First-principles data

At the GGA-PBEsol level, Sc6Co3AsP2 (C2) (at 10 GPa) shows a DOS near EF (about ±0.4 eV) of 0.653 states/eV per atom.
At the TM level, WCr2PtP (P4/mmm) shows a DOS near EF (about ±0.4 eV) of 1.105 states/eV per atom and a largest on-site spin moment of 2.064 μB.
According to r2SCAN+SOC, LaMnPtGe2 (I-4m2) has a DOS near EF (about ±0.4 eV) of 0.397 states/eV per atom, a largest on-site spin moment of 3.825 μB and a largest magnitude of the atomic orbital moment μL of 0.021 μB.
According to LDA, bixbyite-type iron(III) oxide has a DOS near EF (about ±0.4 eV) of 1.054 states/eV per atom, a spin polarisation near the Fermi level of -54.96 % and a largest on-site spin moment of 2.556 μB. Experiment gives Fe2O3 (Ia-3) an ordered moment of 3.65 μB (for Fe, 10 K, neutron powder diffraction).
At the vdW-DF-cx level, LaOsAl4 (Pmma) (+1.2% biaxial strain in the (010) plane) shows a DOS near EF (about ±0.4 eV) of 0.417 states/eV per atom.
According to OFR2, Nb2VPt (P42/mmc) (no spin) has a DOS near EF (about ±0.4 eV) of 1.167 states/eV per atom and a total energy referenced to the ferromagnetically initialised calculation of 47.87 meV per V atom.
According to r²SCAN, Pt3O8 (R-3) (+2% biaxial strain in the (0001) plane, other dimensions held) has a DOS near EF (about ±0.4 eV) of 0.636 states/eV per atom, a ΔE vs. the undeformed cell of 7.375 meV atom⁻¹ and an average in-plane normal stress (+ tensile, − compressive) of 5.674 GPa.
At the BEEF-vdW level, Co5Cu2Ti7 (P4/mmm) shows a DOS near EF (about ±0.4 eV) of 1.221 states/eV per atom.
According to HSEsol, TiCr2AlC2 (chromium titanium aluminum carbide) (P63/mmc) has a DOS near EF (about ±0.4 eV) of 0.238 states/eV per atom, a spin polarisation near the Fermi level of 3.40 % and a largest on-site spin moment of 2.244 μB.
According to TM, Y2MnS4 (Cmc21) (no spin) has a DOS near EF (about ±0.4 eV) of 0.636 states/eV per atom.
At the r²SCAN level, SrMnNiGe2 (F222) (F222 order) shows a DOS near EF (about ±0.4 eV) of 0.519 states/eV per atom, a spin polarisation near the Fermi level of 6.95 %, a largest on-site spin moment of 3.867 μB and a total energy with respect to the I-4m2-ordered phase of 17.41 meV atom⁻¹.
According to BLYP, SrCu2O3 (Pmmn) (-1% uniaxial strain along [001]) has a DOS near EF (about ±0.4 eV) of 0.335 states/eV per atom, a ΔE vs. the undeformed cell of 0.410 meV atom⁻¹ and a uniaxial stress (tension positive) of -0.973 GPa.
According to r2SCAN+D3(BJ), Bi4S3 (R-3m) has a DOS near EF (about ±0.4 eV) of 0.139 states/eV per atom.
At the GGA-PBEsol level, IrCo2AgAl4 (C2/m) (R-3m order) shows a DOS near EF (about ±0.4 eV) of 0.546 states/eV per atom.
At the revTPSS level, W3PtS6Se2 (P3m1) shows a DOS near EF (about ±0.4 eV) of 0.361 states/eV per atom.
According to MS2, Cr2Cu3Ge (P63/mmc) (remark: not the ground state) has a DOS near EF (about ±0.4 eV) of 0.603 states/eV per atom, a spin polarisation near the Fermi level of 29.19 % and a largest on-site spin moment of 3.631 μB.